Computed values

hexagonal CsCdBr$_{3}$ [P6$_{3}$/mmc, hexagonal], (10$\bar{1}$0) surface, d$_{slab}$ = 20.5 Å by TPSS (remark: doubtful: it includes the strain energy of another functional's geometry) => specific surface energy 0.05 J/m²
CdZnSSe [P3m1], neutral Zn vacancy, under -1.5% of biaxial strain in the (0001) plane (on the ordered crystal's own axes), 36-atom cell, from the pure elements by MACE-MPA-0 (machine-learned potential) => defect formation energy 2.01 eV
hexagonal diamond Si [P6$_{3}$/mmc, hexagonal], $\mathrm{V_{Si}}^{×}$, 36-atom cell, chemical potentials of the pure elements by DFT-LDA (remark: doubtful: it includes the strain energy of another functional's geometry) => defect formation energy 3.57 eV [measured: Si (diamond, Fd-3m): vacancy formation energy 3.85 eV]
trigonal Cd$_{2}$Zn$_{2}$S$_{3}$Te [P3m1, trigonal], (11$\bar{2}$0) surface, d$_{slab}$ = 4.0 Å by PBEsol+D3 (remark: doubtful: it includes the strain energy of another functional's geometry) => specific surface energy 0.46 J/m²
monoclinic Al$_{4}$GeO$_{8}$ [C2/m, monoclinic], (001) surface, d$_{slab}$ = 7.6 Å by MACE-MPA-0+D3(BJ) (machine-learned potential) => specific surface energy 1.48 J/m²
orthorhombic PtGe, (010) surface, d$_{slab}$ = 9.2 Å by revPBE => vacuum work function 4.64 eV
triclinic Sn$_{7}$PbS$_{2}$Se$_{2}$Te$_{4}$ [P1, triclinic] by r2SCAN meta-GGA => cell volume per atom 29.9 Å3/atom
Ga2TeSe [P3m1] by GLLB-SC => effective mass of electrons 0.11 m₀
NiGe, (100) film, about 8 Å thick, with Si for the outermost Ge by r2SCAN meta-GGA (remark: doubtful) => DOS within ~0.2 eV of E$_{F}$ 0.547 states/eV per atom
cubic NiRu$_{3}$Si$_{8}$ [Pm$\bar{3}$m, cubic] by PET-OMat-S (machine-learned potential) => modulus of rigidity (Hill average) 50.79 GPa, E$_{VRH}$ 137.8 GPa, highest Gamma-point phonon wavenumber of the calculated cell 364.0 cm^-1, formation energy referenced to the Fm$\bar{3}$m phases of NiSi$_{2}$ and RuSi$_{2}$ -19.09 meV per atom, Poisson's ratio (Voigt–Reuss–Hill average) 0.356, longitudinal sound speed in the polycrystalline material 6.450 km s⁻¹
monoclinic Sn$_{2}$Ge$_{4}$Se$_{3}$Te$_{3}$ [Cm, monoclinic], (010) surface, d$_{slab}$ = 12.5 Å by DFT (PBE) => CBM depth below vacuum 4.04 eV
monoclinic GeSi$_{2}$N$_{4}$ [Pm, monoclinic] by DFT (PBEsol) => unit-cell parameter a 7.742 Å, cell parameter along the b axis 2.967 Å, unit-cell parameter c 7.771 Å, cell angle beta (conventional cell) 119.7 °
NaFeAs, (100)-oriented slab, thickness ≈ 8 Å, indices referred to the ordered cell, Ga substituted for the outermost As by r2SCAN meta-GGA => theoretical energy gap 0.00 eV
trigonal CdZnS$_{2}$ [P3m1, trigonal], (11$\bar{2}$0) surface, d$_{slab}$ = 7.9 Å by PET-MAD-S 1.6+D3(BJ) (machine-learned potential) => specific surface energy 0.52 J/m²
orthorhombic Ag$_{3}$Zn$_{3}$Ge$_{2}$ [Pmm2, orthorhombic], $\mathrm{V_{Zn}}^{×}$ (site 2 of 2), 32-atom cell, chemical potentials of the pure elements by DFT (PBE) => defect formation energy 0.07 eV
rhombohedral MgNiO$_{2}$ [R$\bar{3}$m, rhombohedral], $\mathrm{V_{Ni}}^{×}$, 28-atom cell, chemical potentials of the pure elements by DFT-LDA (remark: doubtful: it includes the strain energy of another functional's geometry) => defect formation energy 1.24 eV
anti-CdI2-type Ti2O [P-3m1], (10-11) surface, 11.4 Å film by DFT (PBE) => vacuum work function 3.47 eV
orthorhombic Ru$_{2}$CoAl$_{3}$ [Cmmm, orthorhombic], (100) surface, d$_{slab}$ = 4.1 Å by DFT (PBEsol) => vacuum work function 4.71 eV
tetragonal Ta$_{4}$SeS [P4mm, tetragonal], freestanding sheet, 2 monolayers by PBE+D3(BJ) => theoretical energy gap 0.00 eV
ReMo3S5Te3 [Cm, #8], nanosheet, 2 ML by PBE+D3(BJ) => mean nearest-neighbour (NN) spacing 2.471 Å, z$_{max}$ − z$_{min}$ of the atomic positions 10.07 Å, mean interlayer distance 6.410 Å
W3Mn3C [Fd-3m], neutral C interstitial, 28-atom cell by DFT (PBEsol) => max. displacement of host atoms 0.503 Å
rock-salt NaBr, (110) surface, d$_{slab}$ = 12.5 Å by DFT (PBEsol) => theoretical direct band gap 3.644 eV [measured: bulk NaBr (Fm-3m): band gap 7.4 eV]
rhombohedral BiAlO$_{3}$, (11$\bar{2}$0) surface, d$_{slab}$ = 10.8 Å by DFT (PBE) => CBM depth below vacuum 3.31 eV
rhombohedral ScInO$_{3}$ [R$\bar{3}$, rhombohedral], (0001) surface, d$_{slab}$ = 4.8 Å by DFT-LDA => valence band maximum below the vacuum level 5.80 eV
orthorhombic CoNiB [Ima2, orthorhombic] by MACE-MPA-0 (machine-learned potential) => incompressibility 246 GPa
trigonal GaAlN$_{2}$ [P3m1, trigonal], $\mathrm{H_{i}}^{×}$, supercell of 36 atoms by DFT (PBEsol) => max. displacement of host atoms 0.481 Å
KO3Br [R3m], Rb substituting for K, 1 in 7 by SevenNet-l3i5 (machine-learned potential) => substitution energy 0.01 eV
monoclinic Ba$_{2}$SO$_{5}$ [C2/m, monoclinic] by DFT (PBE) => E$_{f}$ -2.29 eV atom⁻¹
WMoSe4 [Pmma] by PBE0@PBE => theoretical energy gap 1.88 eV [measured: Mo0.5W0.5Se2 (monolayer, P63/mmc): optical gap 1.57 eV (monolayer, 300 K, photoluminescence)]
MnO, (001)-oriented slab, around 11 angstroms thick, outermost manganese swapped out for iron by DFT (PBEsol) => vacuum work function 3.57 eV
clinocervantite (SbO$_{2}$), (001) surface, d$_{slab}$ = 11.8 Å by PBE+rVV10L (remark: doubtful: it includes the strain energy of another functional's geometry) => specific surface energy 1.32 J/m²
HfZr$_{2}$TaS$_{8}$, freestanding sheet by r2SCAN meta-GGA => vacuum work function 5.28 eV